Q: What does DFT-PBE give for K4SbTaO6 in P3 (-3% uniaxial strain along [0001]) (remark: without LO-TO splitting)?
A: The highest optical phonon frequency at Γ is 768 cm^-1.

Q: What does DFT (LDA) give for L10 AuCu in P4/mmm?
A: The atomic volume is 13.9 A^3/atom.
When it is measured, the volume is 14.39 Å³/atom (diffraction).

Q: What does DFT-PBE give for Ta4Nb2Ni7 in R-3m?
A: The net spin moment is 0.00 μ_B/atom.

Task: estimate the PET-OMAD-S+D3(BJ) (machine-learned potential) result for ordered Ge0.125Si0.875C in Pm.
Answer: bulk modulus B 216 GPa

Task: estimate the GFN1-xTB (tight binding) result for Ga2AlP3 in I-4m2 (-1.5% biaxial strain in the (001) plane) (remark: without LO-TO splitting).
Answer: highest optical phonon frequency at Γ 396 cm^-1

Task: estimate the DFT-PBEsol result for IrPtSi2 in Pmn21 (remark: doubtful: it includes the strain energy of another functional's geometry).
Answer: formation enthalpy -0.79 eV atom⁻¹

Q: What does MACE-MPA-0 (machine-learned potential) give for HfZr2TiS8 in P-42m?
A: The formation enthalpy is -1.24 eV atom⁻¹.

Q: What does DFT-PBEsol give for InGaN2 in P3m1 (at 9 GPa)?
A: The a is 3.291 Å, the c-axis length is 5.422 Å, the density is 6.940 g/cc, the average nearest-neighbour interatomic distance is 1.960 Å, the minimum first-shell coordination distance d_min of Ga is 1.892 Å and the longest Ga bond length in the first coordination shell is 1.985 Å.

Task: estimate the DFT-r2SCAN result for CdSnSSe in Amm2 (at 6 GPa).
Answer: D(E) averaged from about 0.2 eV below to about 0.2 eV above EF 0.185 states/eV per atom and average vF 4.967 10⁵ m/s

Q: What does DFT-PBE give for ReFeAs in P-62m (on the lattice of MnFeAs)?
A: The D(E) averaged from about 0.2 eV below to about 0.2 eV above EF is 1.182 states/eV per atom, the electron spin polarization in an energy window around EF is -16.50 % and the maximum spin magnetic moment on a single atom is 1.652 μB.

Task: estimate the DFT-PBEsol result for LiSbO2 in C2/c.
Answer: atomic volume 15.1 A^3/atom

Task: estimate the DFT-PBE result for Sc3GaSi in Pm-3m.
Answer: G_Hill 39.37 GPa, Young's modulus (Voigt–Reuss–Hill average) 96.71 GPa, stiffness matrix element C11 170.2 GPa, stiffness matrix element C12 3.82 GPa, stiffness matrix element C44 22.60 GPa and VRH Poisson's ratio 0.228

Task: estimate the DFT-PBE result for cubic CdF2 (-2.4% biaxial strain in the (001) plane).
Answer: strain energy 9.219 meV atom⁻¹ and average in-plane normal stress (+ tensile, − compressive) -4.368 GPa

Q: What does PBE+D3 give for GeSiS2Se2 in C2 (C2 order with 50% unlike pairs) (remark: doubtful: it includes the strain energy of another functional's geometry)?
A: The total energy with respect to the C2 configuration with 67% unlike-atom pairs is 2.503 meV atom⁻¹.

Q: What does DFT-PBE give for ReNiP in P-62m?
A: The density is 12.63 g/cc, the average nearest-neighbour interatomic distance is 2.282 Å, the a is 5.796 Å, the c-axis length is 3.740 Å and the Re-site bond length averaged over the 11 nearest neighbours is 2.657 Å.

Task: estimate the DFT-PBEsol result for NaAgClBr in R3m.
Answer: a 4.058 Å, c-axis length 19.13 Å, density 4.495 g/cc and average nearest-neighbour interatomic distance 2.791 Å